Q: What does non-SCC DFTB (tight binding) give for α-cristobalite silica (P41212) (at a pressure of 1.5 GPa)?
A: The average volume per atom is 12.2 Å^3/atom.
When SiO2 (P41212) at ambient pressure is measured, the volume is 14.27 Å³/atom (diffraction).